DFT results

[r2SCANh] Na2O in Fm-3m, no. 225: calculated bandgap = 3.4 eV
[MS2] Y2Cu2Sn in P4/mbm, no. 127: calculated bandgap = 0.0 eV
[G0W0 with spin-orbit coupling] Cd2ZnSe3 in Imm2, no. 44: calculated bandgap = 1.8 eV [measured: Cd2ZnSe3 (alloy, P63mc): band gap 1.99 eV (295 K, photoluminescence)]
[r2SCAN+rVV10] K2NaInAs2 in Ibam, no. 72: calculated bandgap = 1.2 eV
[r2SCAN+rVV10] AgCN in R3m, no. 160: calculated bandgap = 3.1 eV
[HSE06] ZrSnO4 in P2/c, no. 13: calculated bandgap = 5.2 eV
[HSE06] BiO2 in C2/c, no. 15: calculated bandgap = 2.4 eV [measured: optical gap 2.0 eV (at an unstated temperature)]
[r2SCANh] Ba3Ti2O7 in I4/mmm, no. 139: calculated bandgap = 3.2 eV
[HSE06] Sc2SbP in P63/mmc: calculated bandgap = 0.0 eV
[r2SCAN+rVV10] ordered CdTe0.2S0.8 in I-4, no. 82: calculated bandgap = 1.4 eV [measured: CdTe0.2S0.8 (alloy, wurtzite, P63mc): optical gap 2.0 eV (film, direct allowed transition, optical transmission)]
[TASK] TiSn4O10 in P-1, no. 2: calculated bandgap = 3.1 eV
[G0W0 with spin-orbit coupling] TlScS2 in P63/mmc: calculated bandgap = 1.6 eV [measured: band gap 1.51 eV (optical)]
[r2SCAN] ScPd5Sb in P4/mmm, no. 123: calculated bandgap = 0.0 eV
[DD-r2SCANH with spin-orbit coupling] monoclinic SrCrO4: calculated bandgap = 5.7 eV [measured: band gap 2.45 eV (monazite-type, optical absorption)]
[r2SCAN] Y12Co6Cu in Im-3, no. 204: calculated bandgap = 0.0 eV
[HSE06] Cu2MgSiSe4 in I-42m, no. 121: calculated bandgap = 2.0 eV